Computed values

tetragonal MgYScPt2 (I-4m2), under biaxial strain of +1.5% in the (001) plane, other dimensions fixed
functional: TM
theoretical band gap: 0.00 eV

Mg2SnSiN4 (I-42m)
functional: GGA-PBEsol
hole mass (harmonic mean over directions): 1.349 m_e
shear modulus (Hill average): 78.50 GPa
Young's modulus (Hill average): 201.9 GPa
elastic constant C11: 212.4 GPa
elastic constant C12: 148.8 GPa

rhombohedral HgIn4As4S (R3m)
functional: SevenNet-l3i5+D3(BJ) (machine-learned potential)
remark: without LO-TO splitting
highest zone-center phonon: 288 cm-1

tetragonal AgCd2GaO4 (I-42m)
functional: HSE
volume: 15.0 Å³/atom

monoclinic Rb2Ag2ThO4 (C2/m), fixed Rb2Na2ThO4 cell
functional: HSE
theoretical smallest direct gap: 2.737 eV

monoclinic PbGeSi (C2/m)
functional: GGA-PBEsol
formation energy: 0.25 eV/atom

Nb2PtPd3 (Pmm2)
functional: PET-OMAD-S (machine-learned potential)
lowest optical phonon at the zone centre (negative if imaginary): 74.70 cm⁻¹

orthorhombic Zn6SeSTe4 (I222)
functional: PET-OMat-S+D3(BJ) (machine-learned potential)
lowest optical phonon at the zone centre (negative if imaginary): 50.08 cm⁻¹

monoclinic CsRbLi4Cl6 (C2/m)
functional: r2SCAN0+SOC
theoretical band gap: 7.74 eV

monoclinic InAl2P2Bi (Cm)
functional: PET-OMAD-S (machine-learned potential)
lowest optical phonon at the zone centre (negative if imaginary): 52.42 cm⁻¹
mean lattice thermal conductivity at 300 K: 9.887 W/(m K)
mean lattice thermal conductivity at 300 K with a single isotope of each element: 9.892 W/(m K)

tetragonal CaZnSn (P4/nmm)
functional: r²SCAN
formation energy: -0.54 eV/atom

trigonal Pd2Fe7 (P-31m)
functional: r²SCAN
remark: doubtful: the cells may be in different spin or electronic states, so their differences needn't come from the stated change
lowest optical phonon at the zone centre (negative if imaginary): 86.25 cm⁻¹

tetragonal LaMoN2 (P4/mmm)
functional: vdW-DF-C09
formation energy: -1.49 eV/atom

C40 CrSi2
functional: BLYP
volume: 12.4 Å³/atom
measured: volume = 12.02 Å³/atom (diffraction)

trigonal LaInSi2 (P-3m1)
functional: r2SCAN+SOC
volume: 23.8 Å³/atom

tetragonal CsKRb2Mg4As4 (I4mm)
functional: r²SCAN
remark: without LO-TO splitting
highest zone-center phonon: 312 cm-1

Li4OBrI (I4mm)
functional: GGA-PBEsol
hole mass (harmonic mean over directions): 1.798 m_e
shear modulus (Hill average): 19.54 GPa
Young's modulus (Hill average): 47.83 GPa
elastic constant C11: 69.96 GPa
elastic constant C12: 18.65 GPa

AgMnO2 (C2/m)
functional: HSE
remark: not the ground state; without LO-TO splitting
highest zone-center phonon: 670 cm-1

RbMg4P2As (P4/mmm), +2.4% uniaxial strain along [100]
functional: LDA
lowest optical phonon at the zone centre (negative if imaginary): 31.74 cm⁻¹

orthorhombic LaZn4In (Cmmm), fixed LaCu4In cell
functional: HSE03
theoretical band gap: 0.00 eV

rhombohedral Mg2CdZnO4 (R-3m), under 15 GPa pressure
functional: r²SCAN
lattice constant a: 2.989 Å
lattice constant c: 29.73 Å
density: 6.290 g/cm³
mean distance to the nearest neighbour: 2.092 Å
shortest distance from Zn to its first shell of neighbours: 2.107 Å
longest distance from Zn to its first shell of neighbours: 2.107 Å

NbAg (P4/nmm)
functional: PET-OMat-S (machine-learned potential)
formation energy: 0.12 eV/atom

orthorhombic La2Zr2BiPb (Imma)
functional: r²SCAN
volume: 29.8 Å³/atom

K2NiF4-type Ba2ZrO4
functional: HSE
theoretical smallest direct gap: 4.820 eV

tetragonal ZrPt2 (I4/mmm)
functional: GGA-PBEsol
formation energy: -0.99 eV/atom

InAl3Sb2P2 (P3m1), +1% uniaxial strain along [1-100]
functional: HSE
theoretical smallest direct gap: 0.746 eV
energy relative to the unstrained cell: 0.781 meV/atom
uniaxial stress, positive in tension: 0.963 GPa

cubic Ca3AlO (Pm-3m), [110] axis strained uniaxially by +1%
functional: HSE03
remark: doubtful: the k-mesh, or the interpolation on it, may be too coarse; without LO-TO splitting
highest zone-center phonon: 284 cm-1

triclinic Ag2SnGeAs2 (P1)
functional: r²SCAN
volume: 23.6 Å³/atom

VW2MoSi8 (P4/mmm)
functional: GGA-PBEsol
lowest optical phonon at the zone centre (negative if imaginary): 91.69 cm⁻¹
resistivity from phonons at 300 K (in the basal plane): 18.86 μΩ cm
resistivity from phonons at 300 K (along c): 48.71 μΩ cm
electron-phonon coupling constant λ: 0.164
electrons' mean free path at 300 K: 14.69 nm

rhombohedral InGa5BN7 (R3m)
functional: r²SCAN
hole mass (harmonic mean over directions): 0.611 m_e

AgZn2 (P-3m1), on the lattice of PtZn2
functional: HSE
theoretical band gap: 0.00 eV

tetragonal NbNi2Mg (P4/mmm)
functional: GGA-PBEsol
resistivity times mean free path, ρλ (mean over directions): 12.15 10⁻¹⁶ Ω m²
resistivity times mean free path, ρλ (in the basal plane): 10.96 10⁻¹⁶ Ω m²
resistivity times mean free path, ρλ (along c): 15.52 10⁻¹⁶ Ω m²
Poisson's ratio (Hill average): 0.311
longitudinal speed of sound in a polycrystal: 5.042 km/s
transverse speed of sound in a polycrystal: 2.642 km/s